DFT results

ordered Mg$_{0.75}$Cd$_{0.25}$Te (P$\bar{4}$3m, #215) by r²SCAN+rVV10 => B$_0$ 40 GPa
monoclinic gallium sesquisulfide by HSEsol => computed minimum direct band gap 2.95 eV, theoretical density 3.67 g/cm³, formation energy ΔE$_{cp}$ relative to the most competing phases -30 meV per atom; vs expt.: band gap = 3.05 eV (monoclinic, single crystal, 300 K, thermoreflectance), density = 3.65 g/cm³ (298 K)
Zr$_3$Cd$_2$B$_4$ (P$\bar{3}$m1, #164) by DFT (r2SCAN) => mean specific surface energy of the Wulff polyhedron 1.40 J m-2, dominant facet family's share of the equilibrium crystal shape (ECS) area 50 %, flatness of the equilibrium crystal shape 2.72, elongation of the Wulff shape 1, nanoparticle formation energy (size 5 nm) -0.531 eV/atom
PbIr$_2$S$_4$ (Fd$\bar{3}$m, #227) by hybrid DFT (HSE06) => computed band gap 0.75 eV
Ni$_7$Si (P4$_3$32, #212) by DFT (r2SCAN) => current spin polarization (I$_{maj}$ − I$_{min}$)/(I$_{maj}$ + I$_{min}$) 73 %, min. plasma freq. over all directions 3.76 eV, plasma frequency maximized over polarization directions 3.76 eV, resistivity–MFP product 11.6 10⁻¹⁶ Ω m², (ρλ)_min (best transport axis) 11.6 10⁻¹⁶ Ω m², product of bulk resistivity and mean free path along the least favourable axis 11.6 10⁻¹⁶ Ω m²
La10Bi8O27 (P1) by hybrid DFT (HSE06) => computed minimum direct band gap 2.23 eV
Ta3B4 (Immm) by DFT (r2SCAN) => magnetic moment 0.00 Bohr magnetons per atom
nickel ditelluride (NiTe$_2$) (Pa$\bar{3}$, #205) by DFT (r2SCAN) => theoretical density 7.70 g/cm³, formation energy ΔE$_{cp}$ relative to the most competing phases 63 meV per atom, E$_{coh}$ 3.23 eV/atom, DOS at E$_F$ 0.16 per eV per atom; vs expt.: NiTe2 (melonite, P-3m1): density = 7.575 g/cm³ (X-ray density)
Ba$_2$BiNbO$_6$ (Cmc2$_1$, #36) by LAK => ΔH$_f$ -2.70 eV/atom
ilmenite sodium bismuthate(V) by DFT (r2SCAN) => theoretical density 6.49 g/cm³, formation energy ΔE$_{cp}$ relative to the most competing phases -20 meV per atom, E$_{coh}$ 3.65 eV/atom; vs expt.: density = 6.5 g/cm³ (given as relative density)
sulvanite-type copper tantalum selenide by DD-r²SCANH with spin-orbit coupling => computed band gap 2.66 eV; vs expt.: band gap = 2.43 eV (powder, optical absorption)
VMo$_6$S$_8$ (P1, #1) by DFT (r2SCAN) => ΔH$_f$ -0.84 eV/atom
AsS3 (P321), (11-20) surface by r²SCAN+rVV10 => surface energy γ 0.11 J m-2
Rb$_8$WMo$_8$Sb$_6$TeO$_{48}$ (C2, #5) by DFT (r2SCAN) => ΔH$_f$ -1.98 eV/atom
CoNi (P4/nmm), (102) surface, slab: large by DFT (r2SCAN) => H$_2$O adsorption energy (r2SCAN) -0.46 eV, NH$_3$ adsorption energy (r2SCAN) -0.90 eV, adsorption energy of H$_2$O relative to that of NH$_3$ at the r²SCAN level 0.43 eV
HgCd$_4$ZnTe$_2$Se$_4$ (C2, #5), V$_\text{Cd}^{0}$ defect, Cd-rich by r²SCAN+rVV10 => energy of formation 2.94 eV